Calculated properties

orthorhombic KCNS was studied in PBEsol, where its static dielectric constant ε0 equals 6.2. Experiment gives KCNS (Pbcm) a static permittivity of 7.9 (295 K, dielectric measurement at 2 MHz).

HgZn3S4 in P3m1 (-1% biaxial strain in the (0001) plane) was studied in r2SCAN (remark: doubtful), where its static dielectric constant ε0 equals 10.7.

zirconium silicate (ZrSiO4) in Cmmm was studied in PBEsol, where its static dielectric constant ε0 equals 29.0. In experiments on ZrSiO4 (phase not stated), the static permittivity is 12 (293 K).

Within r2SCAN, α-yttrium disilicate is found to have a static dielectric constant ε0 of 12.9.

cesium uranyl chloride (Cs2UO2Cl4) in C2/m (+2.25% (001) biaxial strain) was studied in PBEsol, where its static dielectric constant ε0 equals 7.4.

YGaCO in P63mc was studied in PBEsol, where its static dielectric constant ε0 equals 19.7.

Within PBEsol, hafnium germanate (HfGeO4) in Cmmm is found to have a static dielectric constant ε0 of 20.4.

RbNCO in R3m was studied in r2SCAN, where its static dielectric constant ε0 equals 3.9.

Within PBEsol, Y3AlO6 in R3 (at 3 GPa) is found to have a static dielectric constant ε0 of 15.8.

Ca2ZnSO6 in R-3 was studied in PBEsol, where its static dielectric constant ε0 equals 20.5.

CsClF in I4/mmm was studied in PBEsol, where its static dielectric constant ε0 equals 9.4.

RbCaSbCl6 in P312 was studied in PBEsol, where its static dielectric constant ε0 equals 8.0.

Within PBEsol, Na4HgP2 in R-3m (remark: doubtful) is found to have a static dielectric constant ε0 of 9.8.

Within PBEsol, MgGaAlSe3Te in P1 is found to have a static dielectric constant ε0 of 9.5.

Within PBEsol, calcium carbide (CaC2) in I4/mmm (-2.4% (110) biaxial strain) is found to have a static dielectric constant ε0 of 10.2.

Cs2PdH6 in Fm-3m was studied in SOGGA, where its static dielectric constant ε0 equals 6.0.

β-CuCNS in P63mc was studied in PBEsol, where its static dielectric constant ε0 equals 5.7.

Within r2SCAN, Ti2N2S in Cmc21 (+1% uniaxial strain along [001]) is found to have a static dielectric constant ε0 of 14.0.

Within PBEsol, Li2HfF6 in P-31m (at 9 GPa) is found to have a static dielectric constant ε0 of 8.5.

Within r2SCAN, ordered Sn1.5SiGe0.5N4 in Cm (2.5 GPa) is found to have a static dielectric constant ε0 of 19.8.

Within PBEsol, La2S2HF in P-6m2 is found to have a static dielectric constant ε0 of 17.2.

Within PBEsol, LiTcO4 in Cmcm is found to have a static dielectric constant ε0 of 7.7.

Within r2SCAN, ordered In0.5Ga0.5BN2 in P3m1 (remark: doubtful) is found to have a static dielectric constant ε0 of 14.7.

Within PBEsol, anatase hafnium oxide is found to have a static dielectric constant ε0 of 12.8. Measurements on HfO2 (phase not stated) find a static permittivity of 25 (298 K).

Within SOGGA, zinc metasilicate (ZnSiO3) in Amm2 is found to have a static dielectric constant ε0 of 6.1.

Within PBEsol, InGaCdO4 in R3m (lattice fixed to that of InGaZnO4) (remark: doubtful) is found to have a static dielectric constant ε0 of 10.3.

Within PBEsol, RbGaHf2O6 in P4/mmm is found to have a static dielectric constant ε0 of 23.7.

21H-silicon carbide (+1.5% (0001) biaxial strain) was studied in PBEsol, where its static dielectric constant ε0 equals 10.7. Experiment gives unstrained SiC (6H, P63mc) a static permittivity of 10 (300 K).

GaB2P3 in Imm2 was studied in PBEsol (remark: doubtful), where its static dielectric constant ε0 equals 11.2.

Within SOGGA, PbAgTeF in P4/nmm is found to have a static dielectric constant ε0 of 55.3.

Within PBEsol, Mg2ScBiO6 in R3 is found to have a static dielectric constant ε0 of 14.4.

BaPbHgO2Cl2 in Cm was studied in PBEsol, where its static dielectric constant ε0 equals 16.8.